r2SCAN0 gives AsI3 (No. 148) a theoretical least direct gap of 3.98 eV. hybrid DFT (HSE06) gives Li2MoO3(TeO3) (No. 14) (geometry: r2SCAN) a theoretical least direct gap of 4.35 eV. optB86b-vdW predicts that Tl4CdI6 (No. 128) has a theoretical least direct gap of 1.95 eV. Experiment gives it a band gap of 2.8 eV. r2SCAN+D4 gives Tl4PbTe3 (No. 140) a theoretical least direct gap of 0.42 eV. Experiment gives it a band gap of 0.19 eV (tetragonal, single crystal, ellipsometry / UV-vis diffuse reflectance).